* CuCr2S4 in Fd-3m, at 5 GPa: vdW-DF-cx density of states within about 0.4 eV of the Fermi level 0.393 states/eV per atom, spin polarisation near the Fermi level 80.76 %, largest spin moment on one atom 2.579 μB
* In2GaP3 in Imm2: PBE0 theoretical band gap 2.6 eV
* rhombohedral MoS<sub>2</sub>, +3.6% axial strain in the [11-20] direction: GW (G₀W₀@PBE) theoretical band gap 1.1 eV
* yttrium gallium nitride YGaN<sub>2</sub> in P3m1, cell parameters taken from InGaN<sub>2</sub>: DFT (PBEsol) mean distance to the nearest neighbour 1.989 Å, mean distance from the Y site to its 4 nearest neighbours 2.147 Å
* magnesium aluminum nitride Mg<sub>3</sub>Al<sub>2</sub>N<sub>4</sub> in C2/c, +2% (100) biaxial strain: DFT (PBE) lattice constant a 9.776 Å, lattice constant b 7.406 Å, lattice constant c 5.591 Å, density 3.001 g/cm³, mean distance to the nearest neighbour 2.009 Å, shortest distance from Al to its first shell of neighbours 1.891 Å [measured: unstrained Mg3Al2N4 (hexagonal): density = 3.05 g/cm³]
* intermetallic HgIn in R-3m: DFT (PBE) density of states within about 0.2 eV of the Fermi level 0.442 states/eV per atom, mean Fermi velocity 11.89 10⁵ m/s
* C in Fd-3m, +2% (001) biaxial strain: PBE+D3(BJ) theoretical band gap 3.5 eV [measured: unstrained C (diamond, Fd-3m): band gap = 5.5 eV (298 K)]
* Pb2GeSn in P-4m2: MACE-MPA-0 (machine-learned potential) shear modulus (Hill average) 7.81 GPa, Young's modulus (Hill average) 21.51 GPa, elastic constant C11 40.49 GPa, elastic constant C12 20.17 GPa, elastic constant C13 25.41 GPa, elastic constant C33 37.66 GPa
* WGeSi in I4mm: r²SCAN+SOC density of states within about 0.2 eV of the Fermi level 0.100 states/eV per atom
* CuGaBr4 in C2/m: DFT-LDA volume 23 Å³/atom
* hafnium titanium oxide Hf<sub>3</sub>TiO<sub>8</sub> in P2/m, external pressure of 3 GPa: WC hole mass (harmonic mean over directions) 1.895 m_e
* Fe3N in P6322, +2% biaxial strain in the (11-20) plane: DFT (PBEsol) strain normal to the (11-20) plane -1.870 %
* Zr<sub>3</sub>GeO<sub>8</sub> in Amm2: DFT (PBEsol) (remark: doubtful) hole mass (harmonic mean over directions) 1.788 m_e
* intermetallic FePtNi<sub>2</sub> in R-3m, -1% axial strain in the [0001] direction: SevenNet-l3i5 (machine-learned potential) volume 12 Å³/atom
* Sb<sub>2</sub>Se<sub>2</sub>Te in R-3m, +1% (0001) biaxial strain: PET-OMAD-S+D3(BJ) (machine-learned potential) lowest optical phonon at the zone centre (negative if imaginary) 60.97 cm⁻¹
* SbPF10 in P-1, on the lattice of BiPF10: PBE+D3(BJ) mean distance to the nearest neighbour 1.747 Å, mean distance from the Sb site to its 6 nearest neighbours 1.940 Å
* gallium aluminum nitride Ga<sub>2</sub>AlN<sub>3</sub> in Cm, +1.5% (100) biaxial strain: DFT (PBEsol) longest distance from Ga to its first shell of neighbours 1.976 Å, strain normal to the (100) plane -1.110 %
* intermetallic CuZr in Pm-3m, -1% (111) biaxial strain: EAM (force field) energy relative to the unstrained cell 2.684 meV/atom, mean in-plane stress, positive in tension -2.625 GPa
* Al<sub>3</sub>GaSb<sub>2</sub>As<sub>2</sub> in Cmm2, +1.2% (001) biaxial strain: SCAN electron effective mass 0.13 m_e
* strontium hafnium tin oxide Sr<sub>2</sub>HfSnO<sub>6</sub> in Fm-3m: r2SCAN meta-GGA (remark: without LO-TO splitting) highest zone-center phonon 852 cm-1
* scandium gallium oxide ScGaO<sub>3</sub> in Cm: DFT (PBE) density 4.635 g/cm³, mean distance to the nearest neighbour 1.965 Å, lattice constant a 12.01 Å, lattice constant b 3.133 Å, lattice constant c 6.466 Å, β of the conventional cell 106.6 °
* delafossite ScCuO2 in R-3m, at 6 GPa: CHGNet 0.3.0 (machine-learned potential) volume 12 Å³/atom [measured: ScCuO2 (R-3m) at ambient pressure: volume = 12.75 Å³/atom (diffraction)]
* yttrium scandium indium nitride YScIn<sub>2</sub>N<sub>4</sub> in Pmm2: DFT (PBE) bulk modulus 164 GPa
* CdI2-type ZrSe<sub>2</sub>: r²SCAN+rVV10 (remark: doubtful: it includes the strain energy of another functional's geometry) energy relative to the P21/c structure -90.67 meV/atom